Calculated properties

When substitutional bromine on the sulfur site (site 2 of 2) in dipotassium disulfide (KS) [#189] (16.7% Br substitution) is calculated with PBEsol (remark: doubtful), the total spin moment m$_s$ of the cell is 0.500 μB and the largest atomic spin magnetic moment is 0.346 μB.
We ran r2SCAN on CuLiO [#139] and found that its mean atomic volume is 11.2 A^3/atom. Experiment gives it a volume of 11.50 Å³/atom (diffraction).
We ran PBE+D3(BJ) on a 2D slab of GaInSe$_2$ [#164] (4L) and found that its calculated E$_g$^dir is 0.765 eV.
When B substituting for C (next to 2 Hf and 4 Ta) in HfTa3C4 [Pm-3m] (1 in 16) is calculated with r2SCAN+D3(BJ)-ATM (remark: doubtful), the near-Fermi-level density of states (DOS, window half-width ≈ 0.4 eV) is 0.287 states/eV per atom.
When the (110) facet of bunsenite (nickel oxide) (film thickness 7.4 Å) is calculated with optB86b-vdW (remark: not the ground state; doubtful), the near-Fermi-level density of states (DOS, window half-width ≈ 0.2 eV) is 0.680 states/eV per atom, the spin polarization near the Fermi level is -20.13 % and the largest atomic spin magnetic moment is 1.168 μB.
We ran PBEsol on substitutional nitrogen on the oxygen site (site 6 of 8) in TiZr$_2$GeO$_8$ [#8] (12.5% N substitution) and found that its a is 11.52 Å, its lattice parameter b is 3.862 Å, its lattice parameter c is 7.523 Å, its average nearest-neighbor distance at the 3-coordinate dopant site is 2.129 Å and its volume change per atom is 0.483 %.
When a 2D slab of MoSSe [#156] (1 ML) is calculated with r2SCAN+rVV10 (remark: doubtful), the electron affinity χ is 3.84 eV.
We ran LDA on a neutral nitrogen vacancy (site 1 of 2) in Zr$_4$CN$_3$ [#47] (cell size N$_{atoms}$ = 32) and found that its near-Fermi-level density of states (DOS, window half-width ≈ 0.4 eV) is 0.321 states/eV per atom.
When Fe2CoPt3Ni2 [R3m] is calculated with PBE, the magnetic moment is 1.17 μ_B/atom.
We ran rev-vdW-DF2 on substitutional cadmium on the lead site in L12 PbPt$_3$ (1-in-8 replacement) (remark: doubtful) and found that its near-Fermi-level density of states (DOS, window half-width ≈ 0.4 eV) is 0.404 states/eV per atom.
We ran PBE on the neutral boron interstitial in simple cubic germanium (cell size N$_{atoms}$ = 32) and found that its near-Fermi-level density of states (DOS, window half-width ≈ 0.4 eV) is 0.441 states/eV per atom.
When HfGeSi2O8 [I-4m2] is calculated with r2SCAN (remark: doubtful: the cell and its end members may not have kept one structure), the enthalpy of mixing ΔH$_{mix}$ from the I41/amd end members HfSiO$_4$ and GeSiO$_4$ is 69.61 meV per atom.
When the WTiC (11$\bar{2}$0) surface [#156] (film thickness 7.5 Å) is calculated with PBEsol, the near-Fermi-level density of states (DOS, window half-width ≈ 0.2 eV) is 0.791 states/eV per atom.
We ran rSCAN on Au$_2$RbCs [#123] (remark: doubtful: it includes the strain energy of another functional's geometry) and found that its enthalpy of mixing ΔH$_{mix}$ from the Pm$\bar{3}$m end members CsAu and RbAu is 7.675 meV per atom.
When a neutral tellurium vacancy in wurtzite cadmium telluride [#186] (cell size N$_{atoms}$ = 36) is calculated with PBE0, the calculated widest gap in the density of states around E$_F$ is 2.429 eV and the calculated highest occupied to lowest unoccupied eigenvalue gap is 2.429 eV. As measured, CdTe (P63mc) has a band gap of 1.47 eV (film, UV-Vis absorption).
When a 2D slab of WNbS$_2$Se$_2$ [#8] (1 ML) is calculated with r2SCAN+D3(BJ)-ATM, the near-Fermi-level density of states (DOS, window half-width ≈ 0.2 eV) is 0.493 states/eV per atom.